Computed values

GaCuBeSe3 (Cm, #8) by DFT-HSE06 => theoretical energy band gap 1.8 eV
V2Ta2CN (P-3m1, #164) by WC => density of states N(E) averaged over approximately E_F ± 0.2 eV 0.471 states/eV per atom
dicobalt carbide (Co2C) (Pnnm, #58), (001)-plane biaxial strain: -0.75% by DFT-HSE06 (remark: without LO-TO splitting) => highest Γ-point phonon frequency 679 cm⁻¹
ordered Al0.5In0.5P0.25As0.75 (C2/m, #12) by AM05 (remark: doubtful: it includes the strain energy of another functional's geometry) => E_mix (ref. In4PAs3 and Al4PAs3, both C2/m) 24.60 meV per atom
In4N3P (Cm, #8) by DFT-r2SCAN (remark: doubtful: the result may have an error that comes from the set-up or the analysis) => first-shell ⟨d⟩ at the In site 2.227 Å
ordered Ga0.2Al0.8P0.4As0.6 (I-4m2, #119), +0.75% [110] uniaxial strain by DFT-HSE06 => theoretical direct gap E_g,dir 2.225 eV
Ga3ZnSr2 (Pmm2, #25) by DFT-PBEsol (remark: doubtful: it relaxed to a cell whose proportions differ from the given one's by over 8%; without LO-TO splitting) => highest Γ-point phonon frequency 214 cm⁻¹
Ni2CoPt6Mg3 (C2/m, #12) by MACE-MPA-0 (machine-learned potential) => lowest zone-centre optic mode frequency (negative when imaginary) 58.17 cm⁻¹
SnZrTiS6 (Cm, #8), +1.6% biaxial (001) strain at constant perpendicular cell length by r2SCAN+D3(BJ) (remark: without LO-TO splitting) => highest Γ-point phonon frequency 359 cm⁻¹
BiCaKI6 (P312, #149) by DD-RSH-CAM => theoretical energy band gap 4.5 eV
stannite-type copper cobalt tin selenide by DFT-HSE06 => net magnetization 0.0 μB/atom
TaGe (Cmmm, #65) by DFT-PBEsol => atomic volume 18 Å3/atom
dicobalt boride (Co2B) (I4/mcm, #140), (001)-plane biaxial strain: +0.8% by DFT-HSE06 (remark: without LO-TO splitting) => highest Γ-point phonon frequency 694 cm⁻¹
AgCuZn4 (C2/m) by DFT-PBEsol (remark: without LO-TO splitting) => highest Γ-point phonon frequency 214 cm⁻¹
Al5Ru (P-3m1, #164) by OFR2 => atomic volume 15 Å3/atom
ordered K0.5Na0.5CuSe (P-3m1, #164), -3% biaxial (0001) strain at constant perpendicular cell length by DFT-PBEsol => E_strained − E_unstrained 22.98 meV per atom, ⟨σ_∥⟩ (tension positive) -6.192 GPa
TlPtNb (F-43m, #216) by DFT-PBEsol (remark: doubtful) => static relative permittivity 34
Rb2LaScS4 (P-3m1), on the lattice of Rb2YScS4 by DFT-HSE06 => theoretical energy band gap 2.8 eV
LaAg3Zn (Cm) by DFT-PBEsol => B_0 79 GPa
L12 Pt3Ni (Pm-3m, #221) by DFT-HSE06 => theoretical energy band gap 0.0 eV
delafossite copper aluminum dioxide (R-3m, #166) by RPA@r2SCAN => formation enthalpy -2.4 eV/atom
CoFeCrSi (F-43m, #216) by RPA@PBEsol (remark: doubtful: it includes the strain energy of another functional's geometry) => formation enthalpy -0.2 eV/atom
RhV (Cmmm, #65) by DFT-HSE06 => atomic volume 13 Å3/atom; vs experimental value: RhV (P4/mmm): volume = 13.58 Å³/atom (diffraction)
YCaPS (R3m, #160) by LMBJ => electron effective mass 0.38 m_e